DFT results

With GLLB-SC, we obtain for ZnMgSe2 (space group P3m1, no. 156) a harmonic average of the effective mass of holes over crystal directions of 0.422 m_0.
Calculations on CsCl-type AgSc with DFT (PBEsol) yield a mean density of states in a window of roughly ±0.2 eV centred on EF of 0.866 states/eV per atom, a mean magnitude of the group velocity on the Fermi surface of 4.274 10⁵ m/s, a c11 of 122.7 GPa, a c12 of 76.00 GPa and a c44 of 48.86 GPa.
Calculations on KO3Br (space group R3m) (+3.6% biaxial strain in the (0001) plane) with r2SCAN meta-GGA yield a strain-induced change in total energy of 5.188 meV/atom and an average in-plane stress (tensile positive) of 1.413 GPa.
Calculations on hexagonal lithium phosphide (-1% biaxial strain in the (11-20) plane) with DFT-LDA yield a conduction-band effective mass of 0.28 m_0.
Calculations on Heusler AlRu2Ti (space group Fm-3m, no. 225) with r2SCAN meta-GGA yield a calculated electronic band gap of 0.00 eV.
With DFT (PBEsol), we obtain for Hf2Pd (space group I4/mmm) (on the lattice of Hf2Au) a product of resistivity and electron mean free path in the ab plane of 14.27 10⁻¹⁶ Ω m² and a bulk resistivity × MFP, c direction of 9.171 10⁻¹⁶ Ω m².
With DFT (PBEsol), we obtain for SiGe (space group Pmma) a bulk modulus of 81 GPa.
Calculations on MoHfC (space group P3m1, no. 156) with r2SCAN meta-GGA yield a bulk modulus of 222 GPa.
Calculations on tetragonal PbTiO3 (space group P4mm) with PET-OMAD-S (machine-learned potential) yield a mean atomic volume of 12.6 Å3/atom. In experiments on it, the volume is 12.68 Å³/atom (298 K, diffraction).
With DFT (PBEsol), we obtain for ZnGeN2 (space group R-3m) (-1.2% biaxial strain in the (0001) plane) an ε⊥ (normal to the (0001) plane) of 0.542 %.
With DFT (PBEsol), we obtain for cubic Ti3Sb a mean atomic volume of 17.1 Å3/atom. Measurements on Ti3Sb (Pm-3n) find a volume of 17.76 Å³/atom (diffraction).
Calculations on T2-Al2MgC2 (+2% uniaxial strain along [11-20], other dimensions held) with DFT (PBEsol) yield an avg. NN distance rNN of 2.110 Å, a shortest Mg–neighbor distance in the first coordination shell of 2.488 Å and a maximum first-shell bond length around magnesium of 2.829 Å.
Calculations on fluorite-type lutetium dihydride (+2.25% biaxial strain in the (001) plane, other dimensions held) with DFT (PBEsol) yield a minimum optical phonon frequency ω_min at the Γ point (imaginary modes negative) of 936.9 cm⁻¹, a basal-plane ρe-ph at room temperature of 12.87 μΩ-cm, a ρph(300 K) along c of 13.20 μΩ-cm, an e-ph coupling constant of 0.284 and a conduction-electron mean free path at room temperature of 11.00 nm. As measured, unstrained LuH2 (cubic fluorite, Fm-3m) has a resistivity of 9.3 μΩ cm (295 K, four-probe resistivity).
With GFN1-xTB (tight binding), we obtain for cubic boron arsenide (space group F-43m, no. 216) (-2.4% biaxial strain in the (111) plane) a harmonic average of the effective mass of holes over crystal directions of 0.212 m_0, a strain-induced change in total energy of 20.05 meV/atom and an average in-plane stress (tensile positive) of -10.76 GPa.
With r2SCAN meta-GGA, we obtain for HfSiC2 (space group R3m, no. 160) (+1% uniaxial strain along [0001]) an average lateral strain of -0.244 %.
Calculations on half-Heusler TiNiSn (space group F-43m) with DFT (PBEsol) yield a calculated minimum direct band gap of 1.211 eV.
Calculations on kotulskite (palladium monotelluride) (space group P63/mmc, no. 194) (-0.75% biaxial strain in the (0001) plane) with r2SCAN meta-GGA yield a mean density of states in a window of roughly ±0.2 eV centred on EF of 0.503 states/eV per atom, a mean magnitude of the group velocity on the Fermi surface of 5.746 10⁵ m/s, a Drude ħω_p (rms average over x, y and z) of 5.584 eV, a basal-plane Drude plasma energy ħω_p of 4.984 eV, an intraband plasma energy for polarisation parallel to the c axis of 6.622 eV and a ⟨ρλ⟩ (orientational average) of 10.48 10⁻¹⁶ Ω m².
Calculations on zinc-blende aluminum phosphide (space group F-43m, no. 216) with DFT (PBEsol) (remark: without LO-TO splitting) yield a highest Γ-point phonon frequency of 434 cm⁻¹. Experimentally, AlP (F-43m) has a zone-centre TO phonon of 54.5 meV, or 440 cm⁻¹ (zincblende).
With DFT (PBEsol), we obtain for silicon-I a polycrystalline shear modulus in the Voigt-Reuss-Hill approximation of 61.62 GPa, a Hill-averaged Young's modulus of 151.7 GPa, a c11 of 156.7 GPa, a c12 of 62.41 GPa and a c44 of 73.70 GPa. Experimentally, it has a shear modulus of 67 GPa (polycrystal, 298 K), a Young's modulus of 162 GPa, a C11 of 166 GPa (diamond, ultrasonic wave propagation), a C12 of 63.94 GPa (cubic, single crystal, 298 K) and a C44 of 79.57 GPa (single crystal, 298 K).
Calculations on Rh2LaB2C (space group I4/mmm, no. 139) (on the lattice of LaNi2B2C) with r2SCAN meta-GGA yield a mean density of states in a window of roughly ±0.2 eV centred on EF of 0.308 states/eV per atom.
With PET-MAD-S 1.6 (machine-learned potential), we obtain for InScN2 (space group R3m, no. 160) (at 5 GPa) an average κL at room temperature of 64.20 W/m-K, a phonon thermal conductivity κph in the plane normal to c at room temperature of 74.41 W/m-K, a κL along the c axis at room temperature of 43.78 W/m-K and an average lattice thermal conductivity of the isotopically pure crystal at room temperature of 64.52 W/m-K.
Calculations on cubic perovskite HgCsF3 with DFT (PBEsol) yield a minimum optical phonon frequency ω_min at the Γ point (imaginary modes negative) of 57.65 cm⁻¹.
Calculations on K4Li4Te3S (space group I4mm) with DFT (PBEsol) yield a formation enthalpy of -1.10 eV/atom.
Calculations on α-Sn (space group Fd-3m) (at 6 GPa) with DFT (PBE) yield a mean atomic volume of 32.7 Å3/atom. When Sn (Fd-3m) at ambient pressure is measured, the volume is 34.19 Å³/atom (diffraction).
Calculations on AlCo2Mo (space group P4/mmm, no. 123) with SevenNet-0 (machine-learned potential) yield a minimum optical phonon frequency ω_min at the Γ point (imaginary modes negative) of 64.02 cm⁻¹.
With HSE06@PBE, we obtain for boron nitride (BN) (space group F-43m, no. 216) (-1.5% biaxial strain in the (001) plane) a calculated minimum direct band gap of 10.60 eV. Experimentally, BN (hexagonal (h-BN), P63/mmc) has a smallest direct gap of 6.45 eV (film, doped, 300 K, photocurrent excitation spectroscopy).
With r2SCAN meta-GGA, we obtain for rock-salt lithium chloride (space group Fm-3m, no. 225) a conduction-band effective mass of 0.47 m_0.
Calculations on lutetium niobate (LuNbO4) (space group I41/amd, no. 141) with DFT (PBEsol) yield a mean atomic volume of 13.9 Å3/atom.
With DFT-LDA, we obtain for CaZn2P2 (space group P-3m1) a conduction-band effective mass of 0.31 m_0.
Calculations on VMoSi (space group F-43m) with PET-OMat-S (machine-learned potential) yield a mean atomic volume of 17.0 Å3/atom.
With DFT-LDA, we obtain for inverse perovskite Sr3NSb (+1.6% biaxial strain in the (111) plane) a strain-induced change in total energy of 5.022 meV/atom and an average in-plane stress (tensile positive) of 1.869 GPa.
With DFT-LDA, we obtain for TaMoN (space group P4/nmm) a mean atomic volume of 11.9 Å3/atom. Experimentally, it has a volume of 12.34 Å³/atom (diffraction).